Crystal & Space group & Case & Theory & Remark & Result & lab value \\
\hline
c-boron nitride & - & under 4.5 GPa & GW (G0W0 from PBE) & - & computed E$_{g}$ 6.05 eV & BN (cubic, F-43m) at ambient pressure: band gap = 6.0 eV (uncertainty 0.5 eV, X-ray emission spectra) \\
InAlSb2 & P-4m2 & +1% uniaxial strain along [100] & PBEsol & - & lowest ω$_{opt}$(Γ) (< 0 if imaginary) 47.74 1/cm & - \\
LiInO & #123 & - & LDA & - & density of electronic states g(E) within roughly 0.2 eV on either side of the Fermi level 0.157 states/eV per atom & - \\
PtCu6 & R-3m & -3% biaxial strain in the (0001) plane & r2SCAN & doubtful: two programs disagree under PBEsol & strain energy E$_{s}$ 26.42 meV per atom & - \\
AgTaO$_{3}$ (silver tantalate) & #167 & uniaxial [0001] strain of -0.75% & PBEsol & - & lattice parameter a 5.493 angstrom; c-axis lattice parameter 13.72 angstrom; D$_{calc}$ 9.362 g/cm³; average nearest-neighbor distance 2.066 angstrom; shortest Ta–X distance (X in the first shell) 1.991 angstrom; maximum first-shell bond length around tantalum 1.991 angstrom & unstrained AgTaO3 (perovskite type): density = 9.244 g/cm³ (X-ray cell volume) \\
BiCd$_{2}$I & - & sheet & PBE+D3(BJ) & doubtful: it includes the strain energy of another functional's geometry & formation energy -0.06 eV per atom & - \\
PbCsCl$_{2}$Br perovskite & #123 & -3% [100] uniaxial strain, lateral dimensions fixed & PBEsol & - & m$_{e}$* 0.19 m0 & - \\
cubic perovskite sodium niobate & - & - & HSE06 & - & computed E$_{g}$ 2.82 eV & band gap = 3.29 eV (cubic perovskite) \\
Ir2Pd2GeSi3 & Pm & - & PBEsol & - & D$_{calc}$ 10.60 g/cm³; average nearest-neighbor distance 2.422 angstrom; lattice parameter a 5.461 angstrom; cell parameter along the b axis 3.542 angstrom; c-axis lattice parameter 6.108 angstrom; β angle of the conventional unit cell 90.59 degrees & - \\
TiPbY$_{2}$O$_{6}$ & #155 & - & PBEsol & - & V/N 14.6 Å³ per atom & - \\
Sn & Pm-3m & - & PBEsol & - & highest Gamma-point phonon wavenumber of the calculated cell 119.0 1/cm & - \\
CuPt$_{6}$Si & #123 & under 1.5 GPa & PBE & - & density of electronic states g(E) within roughly 0.2 eV on either side of the Fermi level 0.885 states/eV per atom & - \\
Zn$_{2}$SeTe & - & sheet, fixed Sn$_{2}$SeTe cell & PBE & doubtful: a control may not isolate what it is meant to, or may not be quite as described & valence band maximum below the vacuum level 5.52 eV & - \\
hcp iridium & #194 & - & LDA & - & density of electronic states g(E) within roughly 0.2 eV on either side of the Fermi level 1.122 states/eV per atom; average v$_{F}$ 5.633 10⁵ m/s & - \\
TiOSe & #216 & - & HSE03 & - & computed E$_{g}$^dir 1.141 eV & - \\
LiNaTe & #129 & - & r2SCAN & - & V/N 25.0 Å³ per atom & LiNaTe (Pnma): volume = 25.07 Å³/atom (diffraction) \\
YSc3In3N7 & R3m & - & PBEsol & - & V/N 12.2 Å³ per atom & - \\
Al$_{2}$PtCo & #123 & - & revTPSS & - & net spin moment 0.20 μ_B/atom & - \\
fcc Fe & Fm-3m & - & revPBE & not the ground state & density of electronic states g(E) within roughly 0.2 eV on either side of the Fermi level 1.731 states/eV per atom; average v$_{F}$ 3.246 10⁵ m/s; spin polarisation near the Fermi level 31.28 %; C11 -394.6 GPa; C12 -337.2 GPa; C44 137.3 GPa & C11 = 154 GPa (fcc, 1428 K), C12 = 122 GPa (fcc, 1428 K), C44 = 77 GPa (fcc, 1428 K) \\
Sb4Al2P3As3 & P3m1 & - & SevenNet-l3i5 (machine-learned potential) & - & V/N 29.9 Å³ per atom & - \\
1T-hafnium disulfide & #164 & +1.6% (0001) biaxial strain & PBE+D3(BJ) & - & low-frequency dielectric constant 30.4 & unstrained HfS2 (CdI2 type, P-3m1): static permittivity = 23.1 (in the basal plane, 298 K, from oscillator fit to reflectance, infrared reflectance) \\
Bi$_{3}$As$_{5}$ & #160 & - & r2SCAN+SOC & - & computed E$_{g}$ 0.00 eV & - \\
Mg2PI & R3m & - & PBE+D3(BJ) & - & D$_{calc}$ 2.951 g/cm³; average nearest-neighbor distance 2.534 angstrom; lattice parameter a 4.285 angstrom; c-axis lattice parameter 21.92 angstrom; average nearest-neighbor distance at the 4-coordinate P site 2.454 angstrom & - \\
BaCaSn$_{2}$O$_{6}$ & Amm2, #38 & - & rigid-ion Morse (force field) & - & arithmetic mean of the Voigt and Reuss shear moduli 86.61 GPa; VRH-averaged elastic modulus E 215.6 GPa; isotropic Poisson ratio (VRH) 0.244; polycrystalline P-wave velocity 6.375 km s⁻¹; transverse sound velocity v$_{t}$ of the polycrystalline aggregate 3.708 km s⁻¹; Debye temperature (elastic) 514.8 K & - \\